DFT results

Mg2VO4 (space group Fd-3m, cubic) | hybrid DFT (HSE06) | largest spin moment on one atom 1.083 μB
orthorhombic CuGeO3 (space group Pmma, orthorhombic) | optB86b-vdW (remark: not the ground state; doubtful) | largest spin moment on one atom 0.026 μB
BaCoO3 (space group Cmcm, orthorhombic), (100) face, film 8.5 angstroms in thickness | HISS | largest spin moment on one atom 2.248 μB
ZrTa2MoS8 (space group Pmm2, orthorhombic) | HISS | largest spin moment on one atom 0.379 μB
MgTa3Fe8 (space group Cm, monoclinic) | hybrid DFT (HSE06) | largest spin moment on one atom 2.879 μB
HFeO2 (space group P1) | EV93 | largest spin moment on one atom 3.845 μB [experiment: HFeO2 (Pnma): ordered moment = 3.64 μB (for Fe, at 65 K, by neutron diffraction, on a powder)]
Gd3CoAlS7 (space group P63, hexagonal) | AM05+U | largest spin moment on one atom 6.890 μB
Cr2TiHf2N5 (space group R-3m), neutral Cr-on-Ti antisite, 40-atom cell | hybrid DFT (HSE06) | largest spin moment on one atom 2.671 μB
Cs4IrO4 (space group C2/m, monoclinic) | HSEsol | largest spin moment on one atom 1.415 μB
Pt2Ni3Cu5 (space group P-6m2, hexagonal), Au_Pt, Au doping level: 16.7% | DFT (r2SCAN) | largest spin moment on one atom 0.437 μB
Tl2ReCl2Br4 (space group C2/m), (001) surface, 17.7 Å film | hybrid DFT (HSE06) (remark: not the ground state) | largest spin moment on one atom 2.099 μB
Pb2FeTaO6 (space group I4/m, tetragonal), (100) face, film 5.6 angstroms in thickness | DFT (PBEsol) (remark: not the ground state) | largest spin moment on one atom 3.598 μB